Computed values

According to HSE06, GeSi4 in Imma has a calculated minimum vertical band gap of 1.066 eV.
According to LDA, Na₂SrSbF in #123 has a calculated minimum vertical band gap of 0.889 eV.
According to r2SCAN+SOC, MgCd₂BeSSe₃ in #6 has a calculated minimum vertical band gap of 1.585 eV.
At the HSE06 level, Al₂TeSe₄ in #87 ((001) in-plane biaxial strain of +1%) shows a calculated minimum vertical band gap of 2.635 eV.
In the lab, Ca3GeO (Imma) shows a band gap of 0.8 eV (powder, diffuse reflectance). According to BLYP, cubic antiperovskite Ca₃GeO (remark: doubtful: the gap is so narrow that the bands may be crossed or inverted) has a calculated minimum vertical band gap of 0.064 eV.
At the HSE06 level, Ba3Ti2O7 in Fmm2 (-0.75% uniaxial strain along [010]) shows a calculated minimum vertical band gap of 4.078 eV.
According to PBEsol, strontium calcium sulfide (SrCa₃S₄) in #123 (uniaxial strain ε = -0.75% along [110]) has a calculated minimum vertical band gap of 2.166 eV.
At the DD-RSH-CAM level, LaGeN₂F in #63 (uniaxial strain ε = -2.4% along [100]) shows a calculated minimum vertical band gap of 3.361 eV.
According to HSE06, lutetium lithium fluoride (LuLi₅F₈) in #119 (remark: doubtful: two programs disagree under PBEsol) has a calculated minimum vertical band gap of 10.11 eV.
According to DD-PBE0, SnMgSe2 in P63mc (+1.6% uniaxial strain along [1-100], other dimensions held) has a calculated minimum vertical band gap of 2.120 eV.
According to r²SCAN, LiCa₄B₃N₆ in #229 has a calculated minimum vertical band gap of 3.538 eV.
At the rVV10 level, scandium gallium telluride (ScGaTe₃) in #36 shows a calculated minimum vertical band gap of 0.185 eV.
At the HSE06 level, cadmium mercury zinc telluride (CdHg₂Zn₂Te₅) in #44 shows a calculated minimum vertical band gap of 0.912 eV.
According to HSE06, scandium indium nitride (ScInN₂) in #99 has a calculated minimum vertical band gap of 1.693 eV.
At the PBEsol level, BaGeO3 in R-3 shows a calculated minimum vertical band gap of 3.591 eV.
As measured, InSbSe3 (Pnma) has a band gap of 0.92 eV (optical measurement). According to HSE06+D3(BJ), InSbSe₃ in #36 has a calculated minimum vertical band gap of 1.436 eV.
According to GLLB-SC, sodium iridium telluride (NaIrTe₂) in #194 (biaxially strained by +1.5% in the (0001) plane, cell otherwise fixed) has a calculated minimum vertical band gap of 1.078 eV.
According to DD-r2SCANH, Na₂TlPO₄ in #44 has a calculated minimum vertical band gap of 6.162 eV.
At the SCAN0 level, tungsten aluminum oxide (WAlO₄) in #12 shows a calculated minimum vertical band gap of 3.387 eV.
According to HSE06, LiYTe2 in P4/mmm has a calculated minimum vertical band gap of 0.490 eV.
According to vdW-DF2, Zr₂PbGeS₆Se₂ in #8 has a calculated minimum vertical band gap of 0.756 eV.
At the MS-B86bl level, CaBr2 in Fm-3m shows a calculated minimum vertical band gap of 4.600 eV.
According to r2SCAN+D3(BJ), RbHS in #63 (under 3 GPa pressure, initially in the Cmcm phase) has a calculated minimum vertical band gap of 3.824 eV.
At the HSEsol+SOC level, InAl4SbAs4 in R3m (+1% biaxial strain in the (11-20) plane) shows a calculated minimum vertical band gap of 1.058 eV, an energy difference ΔE with respect to the unstrained lattice of 2.225 meV per atom and an average in-plane stress (tensile positive) of 1.428 GPa.